Simulation summary

- In₂PSb (space group P4̄m2): r2SCAN+rVV10 (remark: doubtful: it includes the strain energy of another functional's geometry) E_f -0.21 eV atom⁻¹
- Ge9Sn (space group R3m): PET-OMAD-S (machine-learned potential) E_f 0.03 eV atom⁻¹
- LuTaO4 (space group Pc): r2SCAN+rVV10 E_f -3.56 eV atom⁻¹
- auric oxide (space group Fdd2): DFT-LDA (remark: doubtful: it includes the strain energy of another functional's geometry) E_f -0.30 eV atom⁻¹; vs expt.: formation enthalpy = -12.98 kJ/mol, or -0.02691 eV/atom (298 K)
- Na₂MgSn (space group P6₃/mmc): PBE+D3(BJ) (remark: doubtful: the cell isn't fully relaxed) E_f -0.22 eV atom⁻¹
- CoZnTe₂ (space group R3̄m): DFT (PBEsol) E_f -0.06 eV atom⁻¹
- SnSi5C6 (space group Pm): DFT (PBEsol) E_f -0.03 eV atom⁻¹
- MnCu2Ti2F14 (space group Cm): PBE+U E_f -2.98 eV atom⁻¹
- Ni3Ag3Sn2 (space group P4mm): DFT (PBEsol) E_f -0.05 eV atom⁻¹
- Hg₃SSeTe (space group Imm2): optB88-vdW (remark: doubtful: it includes the strain energy of another functional's geometry) E_f -0.27 eV atom⁻¹
- SnGe₂SeTe₂ (space group Imm2): revPBE (remark: doubtful: it includes the strain energy of another functional's geometry) E_f -0.15 eV atom⁻¹
- Hf2Si3C5 (space group R3m): r2SCAN meta-GGA (remark: doubtful: it includes the strain energy of another functional's geometry) E_f -0.18 eV atom⁻¹
- Pb₂SiN₄ (space group I4̄2d): PET-MAD-S 1.6 (machine-learned potential) E_f 0.29 eV atom⁻¹
- Ga2AlBN4 (space group Pmm2): r2SCAN+D3(BJ) E_f -0.42 eV atom⁻¹
- WMoS₄ (space group P6̄m2): DFT (PBEsol) (remark: doubtful: it includes the strain energy of another functional's geometry) E_f -1.02 eV atom⁻¹
- Ca₄Al₂TaNbO₁₂ (space group I4/mmm): r2SCAN+rVV10 E_f -3.29 eV atom⁻¹
- HfTaZrN₃ (space group P3m1): r2SCAN meta-GGA (remark: doubtful: it includes the strain energy of another functional's geometry) E_f -1.66 eV atom⁻¹
- Cs₃MgBr₅ (space group I4/mcm): SevenNet-0 (machine-learned potential) E_f -1.84 eV atom⁻¹
- Re2SSe3 (space group Cm): DFT-LDA (remark: doubtful: it includes the strain energy of another functional's geometry) E_f -0.38 eV atom⁻¹
- La2MnSiO6 (space group P-1): r2SCAN meta-GGA (remark: not the ground state; doubtful: it includes the strain energy of another functional's geometry) E_f -3.18 eV atom⁻¹
- CaMgOS (space group R3m): DFT (PBEsol) E_f -2.19 eV atom⁻¹
- Zn₇S₄Se₃ (space group R3m): MACE-MPA-0 (machine-learned potential) E_f -0.77 eV atom⁻¹
- PtMg₂ (space group Fm3̄m): PET-OMat-S (machine-learned potential) E_f -0.63 eV atom⁻¹; vs expt.: PtMg2 (I4/mcm): formation enthalpy = -0.676 eV per atom (at 298 K, by solution calorimetry)
- Mg₂Sn₂SiO₈ (space group C2/m): MACE-MPA-0 (machine-learned potential) E_f -2.22 eV atom⁻¹